formula	symmetry	functional	remark	result	experiment
Mn3O4	I41/amd	rev-vdW-DF2	-	calculated bandgap 0.74 eV	-
NaCrSi2O6	C2/c	B3LYP	-	bulk modulus B_0 130 GPa	bulk modulus = 134 GPa (with a fitted pressure derivative of 2.0, by high-pressure x-ray diffraction, on a single crystal)
MgO	Fm-3m	RPBE	-	atomic volume 9.9 Å^3/atom	volume = 9.34 Å³/atom (296 K, diffraction)
GdH2NO5	P21, #4	PBEsol	in its own antiferromagnetic order	net magnetization 0.00 μB/atom	-